crystal, space group, system, theory, remark, result, experiment
8H-SiC, -, -, HSE06@PBE, -, computed smallest direct gap 3.890 eV, "SiC (3C, F-43m): smallest direct gap 5.8 eV (X5v-X1c critical point transition, assigned with band calculation, reflectivity)"
LaYO3, "P3m1, No. 156", +4.5% biaxial strain in the (10-10) plane, LDA, -, computed smallest direct gap 4.338 eV, -
t-ZrO2, -, -, PBE0@PBE, -, computed smallest direct gap 6.871 eV, "ZrO2 (tetragonal, P42/nmc): smallest direct gap 5.87 eV (film, nanostructure, 5 nm layers in Al2O3 nanolaminate, Al2O3 absorption subtracted, optical transmission and reflection)"
LiCoO2, P63mc, -, PBE0, -, computed smallest direct gap 4.954 eV, -
WMoSe4, "P-6m2, No. 187", -3.6% biaxial strain in the (0001) plane, HSE06@PBE, "doubtful: the step to a band edge, which was taken from another method's bands, may not hold here", computed smallest direct gap 2.093 eV, "unstrained WMoSe4 (alloy, P63/mmc): smallest direct gap 1.6 eV (80 K, reflectance)"
SrPbTi2O6, "I-42m, No. 121", -, SCAN, -, computed smallest direct gap 2.277 eV, -
alpha-CsSnI3, Pm-3m, -, GW (G0W0 from PBE), -, computed smallest direct gap 0.819 eV, -
tetragonal perovskite BaTiO3, -, -, GW (G0W0 from PBE), -, computed smallest direct gap 3.869 eV, "smallest direct gap 3.13 eV (tetragonal, single crystal, 298 K, from k^2 extrapolation, optical absorption edge)"
LaYTa2O8, "P2, No. 3", +2% biaxial strain in the (010) plane, PBE0@PBE, -, computed smallest direct gap 6.811 eV, -
InPNi2O6, "R3, No. 146", -, HSEsol, -, computed smallest direct gap 3.425 eV; largest spin moment on one atom 1.676 μB, -
CsCdAs3O6, "R3, No. 146", -, PBE0@PBE, -, computed smallest direct gap 4.709 eV, -
CaZrMoO6, "P312, No. 149", -, PBE, -, computed smallest direct gap 2.753 eV, -